Simulation summary

Experimentally, undoped Al2O3 (α (sapphire), R-3c) has a band gap of 8.8 eV.
Task: estimate the PBE result for neutral V_Al (site 3 of 3) in Al2O3 (#148) (cell size N_atoms = 40).
Answer: computed widest gap near the Fermi level 5.233 eV and computed gap between filled and empty levels 0.000 eV

Q: What does MACE-MPA-0 (machine-learned potential) give for YCuOTe (#156)?
A: The bulk modulus is 61 GPa.

Q: What does r²SCAN give for the (100) surface of RhIrO4 (Cmmm) (9.6 Å film)?
A: The density of states within about 0.2 eV of the Fermi level is 0.716 states/eV per atom.

Measurements on Au (Fm-3m) find a volume of 16.96 Å³/atom (diffraction).
Q: What does EAM (force field) give for Au?
A: The volume is 17.9 Å³/atom.

Task: estimate the PBE result for Ga3Te4 (#141).
Answer: lattice constant a 8.369 Å and lattice constant c 11.85 Å

Q: What does revTPSS give for a neutral Mo interstitial in wulfenite (PbMoO4) (I41/a) (24-atom cell, from the pure elements) (remark: doubtful: it includes the strain energy of another functional's geometry)?
A: The defect formation energy is 2.05 eV.

Q: What does MACE-MPA-0 (machine-learned potential) give for neutral H_i in Pb2ZrTiO6 (#6) (supercell size: 30 atoms, reference: pure elements) (remark: doubtful: it relaxed to a cell whose proportions differ from the given one's by over 8%)?
A: The defect formation energy is -0.01 eV.

Q: What does PBE give for the (001) surface of rock-salt ScN (Fm-3m) (11.2 Å film)?
A: The density of states within about 0.2 eV of the Fermi level is 0.015 states/eV per atom.

Q: What does PET-OMat-S (machine-learned potential) give for neutral Ni_Al (next to 2 Co and 6 Ni) in CoNi2Al3 (#164) (supercell size: 36 atoms, reference: pure elements)?
A: The defect formation energy is 1.03 eV.

Q: What does Stillinger-Weber (force field) give for ordered Cd0.5Zn0.5Se (#160)?
A: The volume is 25.1 Å³/atom.

Task: estimate the PBE result for Te substituting for Cl in Cs2PtCl6 (Fm-3m) (1 in 24).
Answer: mean distance from the doped site to its nearest neighbour 2.635 Å and change in volume per atom 0.847 %

Q: What does PBE give for neutral V_Ga in LiRuGa4 (#123) (cell size N_atoms = 24)?
A: The mean outward shift of the defect site's first shell of neighbours is -0.200 Å and the largest shift of a host atom is 1.302 Å.

Task: estimate the r²SCAN result for a (100)-cut slab of KMgBi (around 7 Å in thickness, indices relative to the ordered structure's axes).
Answer: ionization energy 3.73 eV

Task: estimate the PBEsol result for ordered In0.2Ga0.8P (#8).
Answer: hole mass (harmonic mean over directions) 0.213 m_e, shear modulus (Hill average) 47.72 GPa, Young's modulus (Hill average) 119.5 GPa, Poisson's ratio (Hill average) 0.253 and Vickers hardness (empirical estimate) 7.206 GPa

Q: What does SevenNet-0 (machine-learned potential) give for neutral V_Si (site 2 of 5) in ordered Si0.625Ge0.375 (#1) (32-atom cell, Ge-rich growth conditions)?
A: The defect formation energy is 1.29 eV.

Task: estimate the r²SCAN result for the (11-20) facet of ZrSiC2 (#156) (8.2 Å thick) (remark: doubtful: it includes the strain energy of another functional's geometry).
Answer: surface energy 1.34 J/m2

Task: estimate the MACE-MPA-0 (machine-learned potential) result for GeSiCSn (R3m).
Answer: volume 18.8 Å³/atom

Q: What does WC give for a (11-20)-cut slab of ordered Cd0.5Zn0.5S (ca. 8 Å thick, in the ordered crystal's own setting, outermost S sites occupied by Te)?
A: The electron affinity is 3.68 eV.

Task: estimate the HSE06@PBE result for an isolated sheet of PbSe (#63) (layer count 2).
Answer: ionization energy 4.79 eV

Q: What does PET-MAD-S 1.6+D3(BJ) (machine-learned potential) give for Al3GaP2As2 (#42)?
A: The energy of mixing from Al2PAs and Ga2PAs in the P-4m2 structure is 0.937 meV/atom.

Task: estimate the LDA result for an isolated sheet of Bi2Te3-type In2Te3 (#166) (layer count 3).
Answer: density of states within about 0.2 eV of the Fermi level 0.356 states/eV per atom

Task: estimate the r²SCAN result for Hg_Ag in AgCd2CCl (#6) (site fraction 1/6) (remark: doubtful).
Answer: mean distance from the doped site to its 2 nearest neighbours 2.154 Å

Q: What does PBE give for the (110) surface of SnSiO4 (C2221) (10.2 Å film)?
A: The electron affinity is 6.11 eV.

Task: estimate the r²SCAN result for the (1 0 0) facet of WGe2 (#139) (11.6 Å thick).
Answer: work function 4.88 eV

Q: What does RPBE give for the (0001) facet of C40 VSi2 (6.3 Å thick) (remark: doubtful: it includes the strain energy of another functional's geometry)?
A: The surface energy is 1.98 J/m2.

Task: estimate the HSE06 result for neutral S_Se in a sheet of ordered GaSe0.5S0.5 (cell size N_atoms = 32).
Answer: computed widest gap near the Fermi level 2.924 eV and computed gap between filled and empty levels 2.924 eV

Task: estimate the vdW-DF-cx result for an isolated sheet of ZrSnSe4 (#10) (layer count 2).
Answer: density of states within about 0.2 eV of the Fermi level 0.223 states/eV per atom

Measurements on bulk LaPd2Sb2 (P4/nmm) find a band gap of 0 eV (a metal, no gap).
Q: What does r²SCAN give for the (1 0 0) facet of LaPd2Sb2 (#129) (7.0 Å thick)?
A: The computed band gap is 0.00 eV.

Task: estimate the PBEsol result for a neutral Sc vacancy in rock-salt ScAs (Fm-3m) (32-atom cell).
Answer: density of states within about 0.4 eV of the Fermi level 0.255 states/eV per atom

Task: estimate the LDA result for ordered Si0.75Ge0.25O2 (#71).
Answer: energy of mixing from SiO2 and GeO2 in the P42/mnm structure 17.99 meV/atom

Q: What does PBE0@PBE give for the (0 1 0) facet of InAl2GaAs3Sb (#8) (6.2 Å thick)?
A: The ionization energy is 5.78 eV.

Task: estimate the PBE result for neutral V_Al in AlN (cell size N_atoms = 36).
Answer: net spin moment of the cell 3.001 μB and largest spin moment on one atom 0.417 μB